First-principles data

formula, space group, system, observed, method, remark, result
monoclinic CaLaScHfO6, "Pc, No. 7", -, -, r²SCAN, -, E_f -3.73 eV atom⁻¹
tetragonal Ni20Sn3B6N, "I4mm, No. 107", no spin, -, r²SCAN, -, mass density 8.68 g cm⁻³; cohesive energy 5.00 eV atom⁻¹; electronic DOS g(EF) 0.631 per eV per atom
Ca2Si, Fm-3m, -, -, r²SCAN, -, volume 30.5 A^3/atom
tetragonal ZrTaIr2SnSb, "P-4m2, No. 115", (112) surface, -, r²SCAN, -, γ_surf 1.99 J m-2
cubic Ba4IrPb12, "Im-3m, No. 229", -, -, GGA-PBEsol, -, modulus of rigidity 21 GPa; Young's modulus of elasticity 53 GPa
rhombohedral Pb2ScNbO6, "R3, No. 146", K substitutional on Pb, -, "the study of a defect (r²SCAN, against HSE06's band edges)", -, "formation energy of the defect with the Fermi level at mid-gap, under growth conditions that favour it -0.27 eV"
tetragonal Sc2HfN3, "I4/mmm, No. 139", (110) surface, -, r²SCAN, -, work function φ 2.07 eV
Bi2MgS4, Fd-3m, Pb on Bi's site, -, "the study of a defect (r²SCAN, along one configuration coordinate)", -, total Huang-Rhys (HR) factor of the defect centre 12.8
OsBeSi, I4mm, (001) surface, -, r²SCAN, may be polar, γ_surf 2.54 J m-2
monoclinic V2O5, "C2/m, No. 12", -, V2O5 (Pmmn): volume = 12.91 Å³/atom (diffraction), r²SCAN+U+rVV10, -, volume 13.0 A^3/atom
Sr9Bi2Te6, P-1, (010) surface, -, r²SCAN+rVV10, -, IP 4.44 eV
K3Bi3HfS8, R-3m, -, -, r²SCAN+rVV10, -, net magnetic moment μ 0.00 Bohr magnetons per atom
SrGe2, Pnma, -, -, r²SCAN+rVV10, -, E_f -0.57 eV atom⁻¹
cubic Co2FeAl, "Fm-3m, No. 225", -, -, r²SCAN, -, mass density 7.36 g cm⁻³; E_compound − E_competing phases -8 meV atom⁻¹; cohesive energy 4.82 eV atom⁻¹; electronic DOS g(EF) 0.23 per eV per atom
trigonal SnSbSe2I, "P321, No. 150", -, -, r²SCAN+rVV10, -, net magnetic moment μ 0.00 Bohr magnetons per atom
tetragonal TlAgMgCdSe4, "I-4, No. 82", -, -, r²SCAN, -, net magnetic moment μ 0.00 Bohr magnetons per atom
PdInSe2, R-3m, -, -, r²SCAN, -, volume 20.9 A^3/atom
LiMnSe2, I-42d, (103) surface, -, r²SCAN, -, γ_surf 0.39 J m-2
NaHf4AlSb2N2, P63/mmc, -, -, r²SCAN+rVV10, -, modulus of rigidity 49 GPa; Young's modulus of elasticity 128 GPa
Na2Sn3GeAs4, Cm, -, -, r²SCAN+rVV10, -, net magnetic moment μ 0.00 Bohr magnetons per atom
rhombohedral Lu16Ti15SbO56, "R-3m, No. 166", -, -, r²SCAN, -, mass density 7.47 g cm⁻³; E_compound − E_competing phases 31 meV atom⁻¹; cohesive energy 6.95 eV atom⁻¹
tetragonal BaAl4, "I4/mmm, No. 139", (110) surface, -, r²SCAN, -, work function φ 3.46 eV
HoTi31C31H, Cm, -, -, r²SCAN, -, mass density 5.10 g cm⁻³; electronic DOS g(EF) 0.143 per eV per atom
BiPdTe, P3m1, "(0001) surface, sites: 1", -, "RPA, on RPBE's structures", relaxed again to a volume 10% larger than its try's, adsorption energy ΔE_ads of O at the random-phase approximation (RPA) level 1.50 eV; E_ads^RPA(OH) 0.65 eV; ΔE_O* − ΔE_OH* at the RPA level 0.85 eV